Computed values

compound & symmetry & experiment & functional & remark & result \\
\hline
villiaumite (NaF) & - & volume 12.44 Å³/atom (303 K, diffraction) & PBE+D3 & - & cell volume per atom 12.4 Å³ per atom \\
La10OSe14 & I41/acd & - & revTPSS & - & formation energy from the elements -2.26 eV per atom \\
KV4O10 & Cmcm & - & revPBE+D3 & the same as without the splitting, since it is a metal in revPBE+D3 & NAC-corrected ω$_{max}$ at Γ 1045 cm⁻¹ \\
rhombohedral Zn$_{2}$GeO$_{4}$ & - & - & PBE & - & formation energy from the elements -1.55 eV per atom \\